DFT results

[revTPSS] Sc2Ni4AlSi3 (P-4m2, tetragonal): D(E) averaged from about 0.2 eV below to about 0.2 eV above E_F = 0.574 states/eV per atom
[r2SCAN meta-GGA] ZrAu8 (I4/mmm, tetragonal): D(E) averaged from about 0.2 eV below to about 0.2 eV above E_F = 0.492 states/eV per atom
[SCAN] CaGa2 (R-3m): D(E) averaged from about 0.2 eV below to about 0.2 eV above E_F = 0.523 states/eV per atom, Fermi velocity averaged over the Fermi surface = 6.862 10⁵ m/s
[PBEsol+SOC] VCd3 (Pm-3m, cubic), under uniaxial strain of -1.5% in the [110] direction (remark: not the ground state): D(E) averaged from about 0.2 eV below to about 0.2 eV above E_F = 0.879 states/eV per atom, highest spin moment of any atom = 2.390 μ_B, largest orbital moment magnitude on any atom = 0.084 μ_B
[r2SCAN meta-GGA] Tl5AgO2Te (P4/mmm, tetragonal): D(E) averaged from about 0.2 eV below to about 0.2 eV above E_F = 0.171 states/eV per atom
[r2SCAN meta-GGA] PtPdCuGa (P4mm, tetragonal): D(E) averaged from about 0.2 eV below to about 0.2 eV above E_F = 0.264 states/eV per atom, Fermi velocity averaged over the Fermi surface = 8.898 10⁵ m/s, Voigt–Reuss–Hill shear modulus = 54.32 GPa, VRH Young's modulus = 148.5 GPa, elastic stiffness c11 = 261.6 GPa, elastic stiffness c12 = 133.7 GPa
[DFT-LDA] SrLaZn2Si2 (P-3m1, trigonal): D(E) averaged from about 0.2 eV below to about 0.2 eV above E_F = 0.433 states/eV per atom
[optB88-vdW] Si2C3 (Imma) (remark: doubtful: the k-mesh, or the interpolation on it, may be too coarse): D(E) averaged from about 0.2 eV below to about 0.2 eV above E_F = 0.215 states/eV per atom
[r2SCAN meta-GGA] Zr2Ta2C3 (C2/m, monoclinic), pressure: 4.5 GPa: D(E) averaged from about 0.2 eV below to about 0.2 eV above E_F = 0.276 states/eV per atom
[SOGGA11] MgZr2Mo (P4/mmm, tetragonal) (remark: doubtful: it relaxed to a cell whose proportions differ from the given one's by over 8%): D(E) averaged from about 0.2 eV below to about 0.2 eV above E_F = 1.052 states/eV per atom, Fermi velocity averaged over the Fermi surface = 2.658 10⁵ m/s, elastic stiffness c11 = 156.9 GPa, elastic stiffness c12 = 58.56 GPa, elastic stiffness c13 = 52.04 GPa, elastic stiffness c33 = 39.85 GPa
[DFT (PBEsol)] La3In4Ge2 (C2/m, monoclinic), ε_biax = +1.5% in the (001) plane: D(E) averaged from about 0.2 eV below to about 0.2 eV above E_F = 0.428 states/eV per atom, energy difference ΔE with respect to the unstrained lattice = 5.996 meV/atom, average in-plane stress (tensile positive) = 2.281 GPa
[DFT-LDA] L10 CoPt: D(E) averaged from about 0.2 eV below to about 0.2 eV above E_F = 1.183 states/eV per atom, Fermi velocity averaged over the Fermi surface = 3.787 10⁵ m/s, spin polarization P close to the Fermi level = -50.83 %, highest spin moment of any atom = 1.667 μ_B [experiment: ordered moment = 1.7 μB (for Co, on a powder)]
[DFT-LDA] Cd2GeO4 (I4/mmm), on the lattice of Pb2GeO4: D(E) averaged from about 0.2 eV below to about 0.2 eV above E_F = 0.160 states/eV per atom
[LDA (VWN)] FeCoAl (P63/mmc): D(E) averaged from about 0.2 eV below to about 0.2 eV above E_F = 0.933 states/eV per atom, spin polarization P close to the Fermi level = -36.35 %, highest spin moment of any atom = 2.198 μ_B
[rMS-RPBEl] Y2BiO2 (I4/mmm, tetragonal): D(E) averaged from about 0.2 eV below to about 0.2 eV above E_F = 0.119 states/eV per atom
[DFT-LDA] In8Al (I4/mmm, tetragonal) (remark: doubtful): D(E) averaged from about 0.2 eV below to about 0.2 eV above E_F = 0.469 states/eV per atom
[HSE06 hybrid DFT] PbTiH4 (R-3m, rhombohedral): D(E) averaged from about 0.2 eV below to about 0.2 eV above E_F = 0.215 states/eV per atom
[GFN1-xTB (tight binding)] Ti3CoS6 (R-3, rhombohedral) (remark: doubtful: it relaxed to a cell whose proportions differ from the given one's by over 8%): D(E) averaged from about 0.2 eV below to about 0.2 eV above E_F = 1.728 states/eV per atom
[optB88-vdW] Ir7Al3 (C2/m, monoclinic), biaxially strained by +2% in the (010) plane, cell otherwise fixed: D(E) averaged from about 0.2 eV below to about 0.2 eV above E_F = 0.600 states/eV per atom
[SOGGA] NiPtAgCuTi4 (Pmm2): D(E) averaged from about 0.2 eV below to about 0.2 eV above E_F = 1.127 states/eV per atom, spin polarization P close to the Fermi level = 0.82 %, highest spin moment of any atom = 0.159 μ_B
[revTPSS] NbAu2 (P6/mmm, hexagonal): D(E) averaged from about 0.2 eV below to about 0.2 eV above E_F = 0.326 states/eV per atom, Fermi velocity averaged over the Fermi surface = 6.036 10⁵ m/s
[r2SCAN meta-GGA] D022 NbAl3, ε_biax = +2% in the (110) plane: D(E) averaged from about 0.2 eV below to about 0.2 eV above E_F = 0.153 states/eV per atom, Fermi velocity averaged over the Fermi surface = 2.927 10⁵ m/s, energy difference ΔE with respect to the unstrained lattice = 13.12 meV/atom, average in-plane stress (tensile positive) = 6.389 GPa
[DFT (PBEsol)] Ca3YPt4 (I4/mmm, tetragonal): D(E) averaged from about 0.2 eV below to about 0.2 eV above E_F = 0.312 states/eV per atom, Voigt–Reuss–Hill shear modulus = 38.20 GPa, VRH Young's modulus = 99.97 GPa, elastic stiffness c11 = 142.2 GPa, elastic stiffness c12 = 57.63 GPa, elastic stiffness c13 = 64.22 GPa
[r2SCAN meta-GGA] Si2Te (Cmcm, orthorhombic): D(E) averaged from about 0.2 eV below to about 0.2 eV above E_F = 0.082 states/eV per atom